- caesium azide [R-3m, rhombohedral]: PET-MAD-S 1.6 (machine-learned potential) bulk modulus K 12 GPa [measured: CsN3 (I4/mcm): bulk modulus = 18 GPa (powder, 295 K, synchrotron XRD in a diamond anvil cell)]
- Ga2B6N5P3 [P3m1, trigonal]: DFT (PBEsol) average volume per atom 9.4 A^3/atom
- CuAuSn [R-3m, rhombohedral]: PBEsol+D3(BJ) calculated electronic band gap 0.00 eV
- ZrSn2S2Se4 [P3m1, trigonal]: r2SCAN+D3(BJ) lowest zone-centre optic mode frequency (negative when imaginary) 20.13 cm-1
- La4Al3PtGe4 [C2, monoclinic]: PET-OMAD-S (machine-learned potential) formation energy from the elements -0.79 eV atom⁻¹
- BiSeO [I4/mmm, tetragonal]: PET-OMAD-S (machine-learned potential) bulk modulus K 73 GPa
- YAu2Ga3 [P6/mmm, hexagonal]: HSEsol calculated electronic band gap 0.00 eV
- GeBi2Se4 [R3m, rhombohedral]: r2SCAN+rVV10 formation energy from the elements -0.33 eV atom⁻¹